Computed values

## NiAs-type titanium monosulfide, +3% [11-20]/[1-100] shear strain
PBEsol results
remark: without LO-TO splitting
maximum zone-center phonon frequency (no LO-TO splitting): 362 cm-1

## HfGeO4 in Cmmm, +3% biaxial strain in the (001) plane
PBEsol results
remark: without LO-TO splitting
maximum zone-center phonon frequency (no LO-TO splitting): 743 cm-1

## ScTaC2 in R-3m
PET-OMat-S (machine-learned potential) results
remark: without LO-TO splitting
maximum zone-center phonon frequency (no LO-TO splitting): 706 cm-1

## LiAsN2 in I-42d
vdW-DF-cx results
remark: without LO-TO splitting
maximum zone-center phonon frequency (no LO-TO splitting): 748 cm-1

## CaSb2SnO6 in R3
MACE-MPA-0 (machine-learned potential) results
remark: without LO-TO splitting
maximum zone-center phonon frequency (no LO-TO splitting): 641 cm-1

## tungsten thiotetrachloride (WSCl4) in P-1
PET-OMAD-S+D3(BJ) (machine-learned potential) results
remark: without LO-TO splitting
maximum zone-center phonon frequency (no LO-TO splitting): 554 cm-1

## titanium copper germanide (Ti2CuGe) in P4/mmm, biaxially strained by -0.5% in the (001) plane
HSE06 results
remark: without LO-TO splitting
maximum zone-center phonon frequency (no LO-TO splitting): 337 cm-1

## Sr2BaAl intermetallic in P4mm
HISS results
remark: without LO-TO splitting
maximum zone-center phonon frequency (no LO-TO splitting): 169 cm-1

## ordered CsPbICl1.5Br0.5 in Amm2, +5.4% [100]/[001] shear strain
PET-OMat-S (machine-learned potential) results
remark: without LO-TO splitting
maximum zone-center phonon frequency (no LO-TO splitting): 206 cm-1

## SnS2 in Fd-3m, -3.6% uniaxial strain along [001]
CHGNet 0.3.0 (machine-learned potential) results
remark: without LO-TO splitting
maximum zone-center phonon frequency (no LO-TO splitting): 297 cm-1
observed: unstrained SnS2 (P-3m1): highest zone-centre phonon = 339 cm⁻¹ (single crystal, room-temperature far-infrared reflectivity)

## scandium silver oxide (ScAgO2) in P63/mmc, biaxially strained by +1% in the (0001) plane
PBEsol results
remark: without LO-TO splitting
maximum zone-center phonon frequency (no LO-TO splitting): 668 cm-1

## InAlGa2P4 in Amm2
PET-OMAD-S (machine-learned potential) results
remark: without LO-TO splitting
maximum zone-center phonon frequency (no LO-TO splitting): 404 cm-1

## Nb3Ag2 intermetallic in I4/mmm
PBEsol results
remark: without LO-TO splitting
maximum zone-center phonon frequency (no LO-TO splitting): 248 cm-1

## calcium scandium tantalum oxide (Ca2ScTaO6) in I4/m
BEEF-vdW results
remark: without LO-TO splitting
maximum zone-center phonon frequency (no LO-TO splitting): 820 cm-1

## Tl2HgSiSe4 in I-42m, +3% biaxial strain in the (100) plane, other dimensions held
HSE06 results
remark: without LO-TO splitting
maximum zone-center phonon frequency (no LO-TO splitting): 405 cm-1

## NaInTiF6 in P312
PBEsol results
remark: without LO-TO splitting
maximum zone-center phonon frequency (no LO-TO splitting): 569 cm-1

## In3AlAs4 in R3m, +1.6% uniaxial strain along [11-20]
PBEsol results
remark: without LO-TO splitting
maximum zone-center phonon frequency (no LO-TO splitting): 348 cm-1

## lead germanide (PbGe7) in I-42m
PBEsol results
remark: without LO-TO splitting
maximum zone-center phonon frequency (no LO-TO splitting): 271 cm-1

## Mo2RhNi intermetallic in Pmmm
PET-OMat-S (machine-learned potential) results
remark: without LO-TO splitting
maximum zone-center phonon frequency (no LO-TO splitting): 238 cm-1

## ZrMo4 in R-3m
PET-OMat-S (machine-learned potential) results
remark: without LO-TO splitting
maximum zone-center phonon frequency (no LO-TO splitting): 241 cm-1

## MnNi7 intermetallic in Fm-3m, (001) biaxial strain, ε∥ = -2.25%, ε⊥ = 0
HSE06 results
remark: doubtful: the cells may be in different spin or electronic states, so their differences needn't come from the stated change; without LO-TO splitting
maximum zone-center phonon frequency (no LO-TO splitting): 345 cm-1

## RuCo2Ga intermetallic in Fm-3m
r2SCAN results
remark: without LO-TO splitting
maximum zone-center phonon frequency (no LO-TO splitting): 242 cm-1

## TaW4 intermetallic in I4/m
MACE-MPA-0 (machine-learned potential) results
remark: without LO-TO splitting
maximum zone-center phonon frequency (no LO-TO splitting): 199 cm-1

## Cs2MgC2O6 in R-3m
PBEsol results
remark: doubtful: it relaxed to a cell whose proportions differ from the given one's by over 8%; without LO-TO splitting
maximum zone-center phonon frequency (no LO-TO splitting): 1408 cm-1